Simulation summary

Formula  Space group  Case  observed  Theory  Remark  Volume [A^3/atom]
Co2HfGe2  I4/mmm, #139  -  -  PET-OMat-S (machine-learned potential)  -  14.5
MgZn3S4  Pm  -  -  r2SCAN meta-GGA  -  20.3
Na3InI2Cl4  P-1, #2  (001)-plane biaxial strain: +3%  -  HSE06 hybrid DFT  -  31.2
TaWRu  Amm2, #38  -  -  DFT (PBEsol)  -  15.6
Mg2AgPd2Sn  C2/m  -  -  PET-MAD-S 1.6 (machine-learned potential)  -  17.0
diphosphorus trisulfide (P2S3)  Pmn21, #31  -  -  optB88-vdW  -  24.7
BaAu2P4  Fddd, #70  (010)-plane biaxial strain: +2%  unstrained BaAu2P4 (Fddd): volume = 22.54 Å³/atom (293 K, diffraction)  HISS  -  23.7
ordered In0.5Ga0.5N  Cm, #8  -  -  MACE-MPA-0 (machine-learned potential)  -  13.8
Ba3In2O6  I4/mmm  +2% biaxial strain in the (110) plane  unstrained Ba3In2O6 (I4/mmm): volume = 17.29 Å³/atom (diffraction)  DFT (PBEsol)  -  17.5
CaZnBiH  P3m1, #156  -  -  PET-MAD-S 1.6+D3(BJ) (machine-learned potential)  -  20.1
monoclinic aluminum niobate  -  -  -  r2SCAN meta-GGA  -  11.7
FrLiZnPo2  I-4m2, #119  -  -  PET-MAD-S 1.6 (machine-learned potential)  -  34.8
Y3PdAg2  P4/mmm, #123  -  -  r2SCAN meta-GGA  -  23.0
thallium hexafluorophosphate (TlPF6)  R-3m, #166  (0001)-plane biaxial strain: +0.8%  unstrained TlPF6 (Pa-3): volume = 15.64 Å³/atom (diffraction)  DFT (PBEsol)  doubtful: two programs disagree under PBEsol  15.2
Zn3MoN4  Pmn21, #31  -  volume = 12.33 Å³/atom (295 K, diffraction)  r2SCAN+rVV10  -  12.0
ScNbCo4  F-43m, #216  -  -  PET-OMat-S (machine-learned potential)  -  13.0